Calculations on magnetite (Fe3O4) (Fd-3m) with PBE0 yield a magnetization M of 0.57 μB/atom. Measurements on it find a saturation moment per atom of 0.6 μB (spinel, from saturation magnetisation).
With hybrid DFT (HSE06), we obtain for T′-phase CuNd2O4 (on the r2SCAN+U structure) (remark: 4f levels left out) a theoretical direct gap E_g^dir of 2.76 eV.
With optB88-vdW, we obtain for ThSi2-type BaGe2 an average volume per atom of 28.4 Å³/atom. Experiment gives BaGe2 (I41/amd) a volume of 27.93 Å³/atom (diffraction).
Calculations on FeBiBa2S5 (Pnma) with r2SCAN+D4 (remark: in its own antiferromagnetic order) yield a magnetization M of 0.00 μB/atom.
Calculations on La4FeSb2Se10 (Pbcm) with RPBE yield a theoretical direct gap E_g^dir of 0.14 eV.
With revPBE, we obtain for sphene (TiCaSiO5) (C2/c) an average volume per atom of 12.1 Å³/atom. Measurements on TiCaSiO5 (C2/c) find a volume of 11.43 Å³/atom (diffraction).
With hybrid DFT (HSE06), we obtain for rock-salt NaBr (Fm-3m) an a of 6.010 Å. Experiment gives it a = 5.96 Å (rock-salt (B1), 298 K).
Calculations on pyrite-type SiAs2 (Pa-3) with OFR2 yield an a of 6.037 Å. When it is measured, a = 6.023 Å (diffraction).
With optB86b-vdW, we obtain for Cu2SnS3 (Cc) an a of 6.661 Å, a cell parameter along the b axis of 11.533 Å, a cell length c of 6.691 Å and an angle between the a and c axes of 109.68 °. In experiments on it, a = 6.66, b = 11.54, c = 6.66 Å (powder, XRD, on the paper's own axes).
With r2SCANh, we obtain for Ba4Ru3O10 (Cmce) an E_f of -2.17 eV atom⁻¹.
With G0W0@r2SCAN, we obtain for cadmium thiogallate (Ga2CdS4) (on the r2SCAN structure) a theoretical direct gap E_g^dir of 3.71 eV. When Ga2CdS4 (I-4) is measured, the smallest direct gap is 3.25 eV (thiogallate, 300 K, forbidden transition, optical).
Calculations on FeCuS2 (I-42d) with HSEsol yield an average volume per atom of 17.9 Å³/atom. Experimentally, it has a volume of 18.22 Å³/atom (diffraction).